Computed values

## CsZn4AsP2 (P4/mmm)
r2SCAN results
volume: 22.0 Å³ per atom

## YPtSi (Imm2)
r2SCAN results
volume: 18.9 Å³ per atom

## Zr3B4S (R-3m)
PBE results
volume: 12.1 Å³ per atom

## Fe2O3 (P3_121)
r2SCAN+U results
volume: 14.5 Å³ per atom
observed: Fe2O3 (R-3c): volume 10.06 Å³/atom (diffraction)